Calculated properties

We ran PBEsol on Se substituting for I in a sheet of ZnI2 (1 in 24) and found that its EA is 5.2 eV.

When the (001) surface of Te (Pm-3m) (9.6 Å film) is calculated with PBE, the mean NN distance is 3.050 Å, the film thickness t from the outermost nuclear positions is 6.099 Å and the shortest interatomic distance is 3.050 Å.

When the (11-20) surface of NiPt (P-6m2) (5.4 Å film) is calculated with PBEsol, the DOS near EF (about ±0.2 eV) is 1.845 states/eV per atom, the degree of spin polarisation around EF is -61.93 % and the maximum local spin moment is 0.855 μB.

We ran rev-vdW-DF2 on WCrTe4 (P-6m2, hexagonal) and found that its lattice constant a is 3.580 Å and its lattice parameter c is 13.80 Å.

When an atomically thin sheet of Bi2Te3 (R-3m, rhombohedral) (2 layers thick) is calculated with LDA, the cleavage energy is 0.3 J m-2.

We ran SevenNet-l3i5 (machine-learned potential) on HfZrO4 (Pmmn, orthorhombic) and found that its volume is 12 Å^3/atom.

When the neutral C vacancy (site 2 of 3) in Si2GeC (P1, triclinic) (36-atom supercell, referenced to the pure elements) is calculated with PBEsol, the E_f is 1.4 eV.

When RuNiPtAl3 (C2/m, monoclinic) is calculated with r²SCAN, the formation energy is -0.9 eV/atom.

When Cd substituting for Au in AuBr (P42/ncm) (under +1.2% of biaxial strain in the (001) plane, 12.5% Cd) is calculated with PBE0, the computed largest eigenvalue gap in the neighborhood of the Fermi level is 0.294 eV and the computed E_gap (HOMO-LUMO) is 0.000 eV.

When the (11-20) surface of ZnGeN2 (R3m) (9.5 Å film) is calculated with PBEsol, the mean NN distance is 1.847 Å, the film thickness t from the outermost nuclear positions is 8.574 Å and the shortest interatomic distance is 1.744 Å.

When a TiAlO3(11-20) slab (R-3, rhombohedral) (7.4-Å-thick slab) is calculated with SevenNet-0 (machine-learned potential), the surface energy per unit area is 1.2 J m-2.

We ran r²SCAN on the (11-20) surface of Ag (R-3m) (4.3 Å film) (remark: doubtful) and found that its work function φ is 4.3 eV. In the lab, Ag (fcc, Fm-3m) shows a work function of 4.31 eV (thermionic).

We ran PBE+D3(BJ) on substitutional vanadium on the Ta site in TaWS4 (P-6m2, hexagonal) (1 in every 4 substituted) and found that its lattice constant a is 3.210 Å, its lattice parameter c is 12.00 Å, its ⟨dNN⟩ (dopant site, 6-fold coordination) is 2.387 Å and its relative change in mean atomic volume is -1.341 %.

When an atomically thin sheet of GeBrI (P3m1, trigonal) (3 layers thick) is calculated with LDA (remark: doubtful), the EA is 3.8 eV.

We ran PBEsol on the neutral Si vacancy in Sn3SiC4 (P-43m, cubic) (32-atom supercell) and found that its cell spin magnetic moment is 2 μB and its maximum local spin moment is 0.215 μB.

We ran PET-MAD-S 1.6 (machine-learned potential) on CsKSnCl6 (F-43m, cubic) and found that its volume is 30 Å^3/atom.

We ran HSE06@PBE on a sheet of Sb2SSeTe (R3m) (2 layers) (remark: doubtful) and found that its EA is 4.3 eV.

We ran r²SCAN on substitutional Pb on the In site in InGaTe2 (R-3m, rhombohedral) (1 in every 13 substituted) and found that its substitution energy E_sub is 0.1 eV.

When substitutional Co on the Cu site in CaCuH3 (Pm-3m, cubic) (1 in every 8 substituted) is calculated with PBE (remark: doubtful: it includes the strain energy of another functional's geometry), the substitution energy E_sub is -0.7 eV.

We ran HSE06@PBE on a GaAlN2(11-20) slab (P3m1, trigonal) (6.3-Å-thick slab) and found that its computed direct band gap is 3.525 eV.

When a MnFeAl2(1 1 0) slab (P4/mmm, tetragonal) (8.1-Å-thick slab) is calculated with LDA, the work function φ is 4.8 eV.

When ScAlB10N12 (Imm2, orthorhombic) is calculated with PBE+D3(BJ) (remark: doubtful), the hole eff. mass (directional harmonic avg.) is 2.372 mₑ.

When HfWCN (P3m1, trigonal) is calculated with r²SCAN, the DOS near EF (about ±0.4 eV) is 0.371 states/eV per atom.

We ran SevenNet-0 (machine-learned potential) on an In2GaAl2P5(11-20) slab (R3m, rhombohedral) (6.0-Å-thick slab) and found that its surface energy per unit area is 0.6 J m-2.

We ran PBE on Au5CuSn6 (P-3m1, trigonal) and found that its bulk modulus B0 is 75 GPa.

When CdZnSe2 (R3m) is calculated with HSE06@PBE, the computed Eg is 1.7 eV. As measured, CdZnSe2 (alloy, F-43m) has a band gap of 2.1 eV (experimental value quoted from Adachi's 2009 compilation).

When a CrB-type ScSi(0 0 1) slab (9.1-Å-thick slab) is calculated with PBE, the work function φ is 3.8 eV.

When substitutional Re on the W site (site 1 of 2) in W2MoCrC4 (Pmm2, orthorhombic) (x_Re = 12.5%) is calculated with r²SCAN, the DOS near EF (about ±0.4 eV) is 0.202 states/eV per atom.

When a Nb4CN2(1 0 0) slab (I-4m2, tetragonal) (10.9-Å-thick slab) is calculated with PBE (remark: doubtful: it includes the strain energy of another functional's geometry), the surface energy per unit area is 1.6 J m-2.

We ran PBEsol on CoCu3 (P4/mmm, tetragonal) and found that its net magnetic moment μ is 0.4 Bohr magnetons per atom.

When a sheet of ZrSn3Se8 (P-3m1) (2 layers) is calculated with r2SCAN+D3(BJ), the EA is 5.8 eV.

We ran PET-OMat-S (machine-learned potential) on substitutional Ge on the As site (site 1 of 2) in Al7P2As2Sb3 (Cm, monoclinic) (1 in every 6 substituted) and found that its substitution energy E_sub is 1.4 eV.